| Compound | Space group | Method | Calculated band-gap energy [eV] | experiment |
|---|---|---|---|---|
| AlGa2N3 | P-3m1 | HSEsol | 2.68 | AlGa2N3 (alloy, P63mc): band gap 4.09 eV (film, photoluminescence peak) |